{"compound": "KTaO(P2O7)", "space_group": "#14", "method": "DFT-r2SCAN", "bulk modulus [GPa]": 35}
{"compound": "MgSn3", "space_group": "#221", "method": "DFT-PBEsol", "bulk modulus [GPa]": 52}
{"compound": "SmMoO4Cl", "space_group": "#12", "method": "DFT-r2SCAN", "lattice thermal conductivity in its best direction at 300 K by the Boltzmann equation in r2SCAN [W/(m K)]": 2.10}
{"compound": "In2GeSe", "space_group": "#122", "method": "DFT-r2SCAN", "lattice thermal conductivity along a at 300 K by the Boltzmann equation in r2SCAN [W/(m K)]": 6.20, "lattice thermal conductivity along b at 300 K by the Boltzmann equation in r2SCAN [W/(m K)]": 6.20, "lattice thermal conductivity along c at 300 K by the Boltzmann equation in r2SCAN [W/(m K)]": 5.99, "free path beyond which half of the heat is carried at 300 K by the Boltzmann equation in r2SCAN [nm]": 111.4, "mean lattice thermal conductivity with one isotope of each element at 300 K by the Boltzmann equation in r2SCAN [W/(m K)]": 6.18, "share of the heat-carrying phonons' scattering that is by four-phonon collisions at 300 K by the Boltzmann equation in r2SCAN [%]": 16.8}
{"compound": "ScInTe3", "space_group": "#36", "method": "r2SCAN+rVV10, averaged at 300 K", "mean hole mass [mₑ]": 0.56}
{"compound": "Gd2Ni2Pb", "space_group": "#65", "method": "DFT-r2SCAN", "bulk modulus [GPa]": 79}
{"compound": "BaCdS2", "space_group": "#62", "method": "DFT-r2SCAN", "lattice thermal conductivity along a at 300 K by the Boltzmann equation in r2SCAN [W/(m K)]": 0.92, "lattice thermal conductivity along b at 300 K by the Boltzmann equation in r2SCAN [W/(m K)]": 1.65, "lattice thermal conductivity along c at 300 K by the Boltzmann equation in r2SCAN [W/(m K)]": 1.02, "free path beyond which half of the heat is carried at 300 K by the Boltzmann equation in r2SCAN [nm]": 9.2, "mean lattice thermal conductivity with one isotope of each element at 300 K by the Boltzmann equation in r2SCAN [W/(m K)]": 1.20, "share of the heat-carrying phonons' scattering that is by four-phonon collisions at 300 K by the Boltzmann equation in r2SCAN [%]": 9.6}
{"compound": "Ni3B", "space_group": "#62", "method": "DFT-r2SCAN", "volume [Å³/atom]": 9.2, "experiment": "volume = 9.48 Å³/atom (293 K, diffraction)"}
{"compound": "LaHg2", "space_group": "#191", "method": "r2SCAN+D4, with independent particles", "film's extinction coefficient k at 248 nm": 2.12, "film's refractive index n at 248 nm": 1.46}
{"compound": "Sc4BS3", "space_group": "#166", "system": "spin-orbit: if heavy", "method": "linear response in r2SCAN", "electron-phonon coupling λ in r2SCAN, with any correction for spin-orbit coupling": 0.92}
{"compound": "Na3GaS3", "space_group": "#14", "method": "DFT-HSE06", "calculated band gap [eV]": 3.98}
{"compound": "Sr2SnO4", "space_group": "#138", "method": "TASK", "calculated excess of the least direct gap over the band gap in TASK [eV]": 0.00}
{"compound": "Sr(SH)I (001)", "space_group": "#62", "method": "r2SCAN+rVV10", "surface energy [J/m2]": 0.14}
{"compound": "MnIr2Al4", "space_group": "#166", "method": "DFT-r2SCAN", "largest atomic moment [μB]": 3.51, "magnetisation [T]": 0.37, "size of the spin polarisation at Fermi level [%]": 29, "lead of parallel spins over the best other order [meV per magnetic atom]": 10}
{"compound": "NaSrBP2O8", "space_group": "#9", "method": "DFT-r2SCAN", "volume [Å³/atom]": 13.0}
{"compound": "ReO3-type CaZrF6", "method": "HSEsol", "net magnetic moment [μB/atom]": 0.00}
{"compound": "La4P2Br3", "space_group": "#164", "method": "isotropic Eliashberg theory in r2SCAN", "superconducting temperature by isotropic Eliashberg theory [K]": 0.2}
{"compound": "MoNi3", "space_group": "#59", "method": "DFT-PBEsol", "volume [Å³/atom]": 11.4, "experiment": "volume = 11.90 Å³/atom (diffraction)"}
{"compound": "Cu23Sn6", "space_group": "#225", "method": "DFT-r2SCAN", "density [g/cm³]": 8.82, "energy above competing phases [meV/atom]": 63, "cohesive energy [eV/atom]": 3.70, "states at Fermi level [per eV per atom]": 0.33}
{"compound": "L21 ScPd2In", "method": "DFT-r2SCAN", "volume [Å³/atom]": 17.5}
{"compound": "chalcopyrite CuAlSe2", "method": "r2SCAN with the gap of HSE06, with independent particles", "film's extinction coefficient k at 193 nm": 1.01, "film's refractive index n at 193 nm": 2.91}
{"compound": "MoNi8", "space_group": "I4/mmm", "system": "wavelength: 633, thickness: 10", "method": "DFT-PBEsol", "yellowness b*": 2, "chroma C*": 2, "share of sunlight that a flat surface absorbs [%]": 28, "transmittance of daylight through a film 10 nm thick [%]": 13, "width of the hyperbolic range of photon energy [eV]": 0.00, "contrast of the reflectance between polarisations at 633 nm [points]": 3}
{"compound": "RbVO3", "space_group": "#57", "method": "DFT-HSE06", "calculated band gap [eV]": 4.69, "experiment": "band gap = 3.1 eV (powder, 295 K, diffuse reflectance)"}
{"compound": "Mg2CdO3", "space_group": "#164", "method": "DFT-HSE06", "lattice thermal conductivity along a at 300 K by the Boltzmann equation in HSE06 [W/(m K)]": 10.78, "lattice thermal conductivity along b at 300 K by the Boltzmann equation in HSE06 [W/(m K)]": 10.78, "lattice thermal conductivity along c at 300 K by the Boltzmann equation in HSE06 [W/(m K)]": 7.20, "free path beyond which half of the heat is carried at 300 K by the Boltzmann equation in HSE06 [nm]": 13.7, "mean lattice thermal conductivity with one isotope of each element at 300 K by the Boltzmann equation in HSE06 [W/(m K)]": 9.85, "share of the heat-carrying phonons' scattering that is by four-phonon collisions at 300 K by the Boltzmann equation in HSE06 [%]": 7.7}